{"compound": "RbMo3O8", "space_group": "P-3m1", "method": "r2SCAN", "volume [Å³ per atom]": 18.1}
{"compound": "monoclinic Na2Mn(SO4)F2", "space_group": "C2/c", "method": "r2SCAN", "volume [Å³ per atom]": 12.3}
{"compound": "Li2MnTe2", "space_group": "Ibam", "method": "r2SCAN+rVV10", "volume [Å³ per atom]": 23.9}
{"compound": "tetragonal zirconium germanate (ZrGeO4)", "space_group": "I4_1/a", "method": "PBE", "volume [Å³ per atom]": 10.8, "experimental value": "volume = 10.41 Å³/atom (diffraction)"}